Simulation summary

We ran PBE+D3(BJ) on beta-InSe and found that its volume is 30 Å³/atom.
We ran PET-OMAD-S (machine-learned potential) on rutile (TiO₂) (uniaxial [001] strain of +2%) and found that its volume is 10 Å³/atom. In the lab, unstrained TiO2 (P42/mnm) shows a volume of 10.39 Å³/atom (300 K, diffraction).